Simulation summary

| compound | symmetry | system | lab value | functional | remark | result |
|---|---|---|---|---|---|---|
| AlGa2N3 | Imm2 | +0.5% biaxial strain parallel to (001) | - | GGA-PBEsol | without LO-TO splitting | top zone-centre optical mode 692 1/cm |
| WMo | P2/m | +2% biaxial strain in the (001) plane | - | EAM (force field) | - | E(ε) − E(0) 19.33 meV/atom; mean in-plane stress (negative in compression) 9.564 GPa |
| BaPbZr2O6 | I4mm | - | - | GGA-PBEsol | - | a 5.883 angstrom; unit-cell edge length c 8.418 angstrom; crystal density 7.101 g/cc; avg. NN distance rNN 2.180 angstrom; distance from oxygen to the closest atom in its first coordination shell 2.013 angstrom; first-shell O bond distance (max.) 2.196 angstrom |
| Mg3GaAs | Pm-3m | - | - | GGA-PBEsol | - | crystal density 2.941 g/cc; avg. NN distance rNN 2.691 angstrom; a 4.971 angstrom; mean distance between the arsenic site and the 6 closest atoms 2.485 angstrom |
| ScCrInC | P-6m2 | - | - | PET-OMat-S (machine-learned potential) | - | elastic stiffness c44 53.83 GPa |
| ordered IrSe1.5Te0.5 | P3m1 | - | - | PBE+D3(BJ) | - | crystal density 9.844 g/cc; avg. NN distance rNN 2.544 angstrom; a 3.550 angstrom; unit-cell edge length c 11.58 angstrom; mean distance between the iridium site and the 6 closest atoms 2.562 angstrom |
| Pb3ZrTi2O9 | P4mm | - | - | MACE-MPA-0 (machine-learned potential) | - | bulk modulus B 63 GPa |
| TaB2 | P6_3/mmc | - | TaB2 (AlB2 type, P6/mmm): formation enthalpy = -52 kcal/mol (298 K) | PW91 | doubtful: it includes the strain energy of another functional's geometry | formation energy -0.65 eV/atom |
| WSSe | R3m | - | WSSe (alloy, P63/mmc): optical gap = 1.77 eV (1 layer, micro-photoluminescence peak) | HSE06@PBE | - | computed lowest direct bandgap 2.390 eV |
| BN | - | sheet, +1.5% biaxial strain in its plane | - | GGA-PBEsol | - | VBM depth below vacuum 5.95 eV |
| NaInClI | P4/mmm | - | - | LAK | - | harmonic mean of the directional hole effective masses 0.162 m_e |
| Ga4N3As | P3m1 | - | - | DFT-LDA | - | a 3.306 angstrom; unit-cell edge length c 11.30 angstrom; crystal density 6.142 g/cc; avg. NN distance rNN 1.994 angstrom; distance from arsenic to the closest atom in its first coordination shell 2.310 angstrom; first-shell As bond distance (max.) 2.466 angstrom |
| BaMoSb2 | I4/mmm | - | - | GGA-PBEsol | doubtful | electronic DOS in a window of about ±0.2 eV centered on the Fermi energy 0.558 states/eV per atom |
| Sn3N4 | P31c | - | Sn3N4 (Fd-3m): band gap = 1.6 eV (powder, soft X-ray absorption and emission spectroscopy) | HSE | - | computed Eg 1.57 eV |
| spinel CdCr2Se4 | - | uniaxial [111] strain of +2% | unstrained CdCr2Se4 (Fd-3m): saturation moment per atom = 0.8443 μB (single crystal, 4.5 K, dc saturation magnetization at 60 kOe) | r²SCAN | - | net spin moment 0.86 μB/atom |
| ordered Ge0.25Si0.75 | R3m | +1.5% biaxial strain parallel to (0001) | - | GFN1-xTB (tight binding) | - | E(ε) − E(0) 5.209 meV/atom; mean in-plane stress (negative in compression) 2.401 GPa |